When Fe₃Ni₂ in P4/mmm, No. 123 is calculated with HSE06 hybrid DFT, the net magnetization is 2.08 μ_B/atom. In the lab, Fe0.6Ni0.4 (alloy, Fm-3m) shows a saturation moment per atom of 1.82 μB.

When BaIrPbO₆ in P312, No. 149 is calculated with optB88-vdW, the net magnetization is 0.12 μ_B/atom.

When UPt4B in P6/mmm is calculated with DFT (PBEsol), the net magnetization is 0.35 μ_B/atom.

When MgNb2S4 in Pnnm is calculated with SCAN (remark: doubtful: it includes the strain energy of another functional's geometry), the E_form is -1.47 eV per atom.

We ran DD-RSH-CAM on C₅H₁₀N₁₀O₂ in P-1, No. 2 and found that its calculated min. direct gap is 7.286 eV.

When BaAu₂HfTe₄ in I222, No. 23 is calculated with MS0, the directionally averaged hole effective mass (harmonic mean) is 0.441 m0.

We ran DFT (PBEsol) on MgSnSTe in Amm2, No. 38 and found that its volume is 25.9 Å^3/atom.

When tetragonal BaTiO₃ in P4mm, No. 99 is calculated with r2SCAN meta-GGA, the ρ_calc is 5.967 g/cm3, the average nearest-neighbor distance is 2.085 Å, the a-axis lattice constant is 3.972 Å, the lattice constant c is 4.113 Å and the closest interatomic contact involving titanium is 1.821 Å. When BaTiO3 (P4mm) is measured, the density is 6.02 g/cm³ (300 K) and a = 3.989, c = 4.029 Å (tetragonal perovskite type).

When Au₈Zn₂Sn in C2/m, No. 12 is calculated with MACE-MPA-0 (machine-learned potential), the Hill-averaged shear modulus GH is 12.65 GPa, the Young's modulus (Voigt–Reuss–Hill average) is 36.44 GPa, the isotropic Poisson ratio (VRH) is 0.440, the polycrystalline P-wave velocity is 2.789 km s⁻¹, the aggregate shear-wave velocity VS is 0.911 km s⁻¹ and the Debye temperature from elastic constants is 117.7 K.

When MnCoPt₂Ni₂ in P2/m, No. 10 is calculated with r2SCAN meta-GGA, the calculated energy band gap is 0.00 eV.

We ran PBEsol+SOC on Ba₂CePuO₆ in Fm-3m, No. 225 and found that its largest local magnetic moment (spin contribution) is 3.558 Bohr magnetons and its magnitude of the largest atomic orbital magnetic moment is 1.688 Bohr magnetons.

When a nanosheet of GeO is calculated with HSE06 hybrid DFT, the VBM depth below vacuum is 6.24 eV.

When SiC in P3m1, No. 156 is calculated with MEAM (force field), the ΔE relative to P63mc is 0.21 meV/atom.

When PtRuNiSi₃ in Pm, No. 6 is calculated with r2SCAN meta-GGA, the ρ_calc is 9.357 g/cm3, the average nearest-neighbor distance is 2.362 Å, the a-axis lattice constant is 4.996 Å, the lattice constant b is 3.089 Å, the lattice constant c is 10.10 Å and the conventional unit cell angle β is 90.02 deg.

When Mg₂Mo₄NiRh₅ in I4/mmm, No. 139 (-1% biaxial strain in the (001) plane) is calculated with r2SCAN meta-GGA, the volume is 14.3 Å^3/atom.

When C₉H₁₁NO₃ in P1, No. 1 (at 1 GPa) is calculated with optB88-vdW (remark: doubtful: it relaxed to a cell whose proportions differ from the given one's by over 8%), the volume is 8.3 Å^3/atom. When C9H11NO3 (P1) at ambient pressure is measured, the volume is 9.32 Å³/atom (173 K, diffraction).